We ran r²SCAN+rVV10 on ZnHoCsTe3 (#63) and found that its lattice constant a is 4.364 Å, its lattice constant b is 16.744 Å and its lattice constant c is 11.568 Å. As measured, it has a = 4.376, b = 16.721, c = 11.582 Å (153 K, X-ray diffraction, on the paper's own axes).